Simulation summary

DFT-HSE06 gives a substitutional Pb impurity at the Al site (PbAl) (site 3 of 3) in InGaAl2P4 in No. 115 (substituted fraction x = 1/8) (remark: doubtful) a substitutional energy of 2.80 eV.
r²SCAN-L gives HfTiSe2Te2 in Cm (remark: doubtful: it includes the strain energy of another functional's geometry) an E_f of -1.10 eV/atom.
DFT-PBEsol gives Ca3IrNi6B2 in No. 12 a DOS within ~0.4 eV of EF of 0.543 states/eV per atom.
DFT-PBEsol gives the (110) surface of Sc2IrAl in P4/mmm (7.0 Å film) a theoretical band gap Eg of 0.00 eV.
DFT-r2SCAN gives a neutral Sr-on-Ca antisite (next to 4 Ba, 6 Ca and 2 Sr) in Ba3Sr3Ca8 in P-1 (28-atom cell) a mean outward NN displacement Δr around the defect of 0.045 Å and a greatest distance moved by any host atom of 0.066 Å.
optB86b-vdW+SOC predicts that a (11-20) slab of U2AsN2 in No. 164 (7.6 Å thick film) (remark: doubtful: it includes the strain energy of another functional's geometry) has a specific surface energy of 1.74 J m-2.
TM gives Ti3Cu2Al in No. 123 a DOS within ~0.4 eV of EF of 1.058 states/eV per atom.
DFT-PBEsol gives a neutral N interstitial in LaCoNi in P-6m2 (24-atom cell, from the pure elements) a defect formation energy of -0.64 eV.
DFT-HSE06 predicts that a (11-20) slab of RbZnP in No. 194 (6.1 Å thick film) has a theoretical minimum direct band gap of 1.753 eV.
DFT-HSE06 gives MnAl2O4 spinel in No. 227 (remark: not the ground state; doubtful: two programs disagree under PBEsol) an E_f of -2.88 eV/atom. Experimentally, it has a formation enthalpy of -2100 kJ/mol, or -3.11 eV/atom (298 K, thermochemical tables).
DFT-r2SCAN gives RhCoPt2 in No. 166 (remark: doubtful) a cell volume per atom of 14.1 Å^3/atom.
PBEsol+DMFT gives Zr3Ti3CoSe2 in No. 189 a largest long-lived d-shell local moment in the paramagnetic state of 0.153 Bohr magnetons, a largest equal-time local magnetic moment of any d shell of 1.625 Bohr magnetons and a quasiparticle mass enhancement of 1.151.